Calculated properties

Within DFT-HSE06, monoclinic MgPd8Au2 [C2/m] is found to have a computed band gap Eg of 0.00 eV. Within r2SCAN+rVV10, orthorhombic C8H6N2O3S [P212121] is found to have a C 2p PDOS per atom integrated over occupied states of 2.8, a DOS-weighted average of E − E_VBM over occupied C 2p states of -4.75 eV, a H 1s PDOS per atom integrated over occupied states of 0.7, a DOS-weighted average of E − E_VBM over occupied H 1s states of -5.60 eV, an O 2p PDOS per atom integrated over occupied states of 4.5 and a DOS-weighted average of E − E_VBM over occupied O 2p states of -3.23 eV. monoclinic Y6Bi3As2Te [C2/m] was studied in r2SCAN+rVV10, where its Re εr at 633 nm wavelength equals 9.3 and its dielectric loss factor ε″ at 633 nm wavelength equals 11. Within DFT-r2SCAN, orthorhombic AgN3O4 [Pbca] is found to have a cell volume per atom of 12.3 Å³/atom. Experiment gives AgN3O4 (Pbca) a volume of 12.30 Å³/atom (200 K, diffraction).